First-principles data

Formula  Space group  Case  Method  Result  experimental value
chalcopyrite MgSiN2  -  (001)-plane biaxial strain: +3%  r2SCAN  lattice constant a 4.725 Å; lattice constant c 7.637 Å; density 3.132 g/cm³; mean distance to the nearest neighbour 1.847 Å; shortest distance from Si to its first shell of neighbours 1.754 Å; longest distance from Si to its first shell of neighbours 1.754 Å  unstrained MgSiN2 (Pna21): density 3.12 g/cm³ (X-ray density, X-ray powder diffraction)
TaOI2  C2/m  -  HSE06+D3  lattice constant a 15.85 Å; lattice constant b 3.862 Å; lattice constant c 7.441 Å; density 6.813 g/cm³; mean distance to the nearest neighbour 2.374 Å; β of the conventional cell 105.3 °  a = 15.305, b = 3.863, c = 7.467 Å (single crystal, single-crystal X-ray diffraction, on the paper's own axes)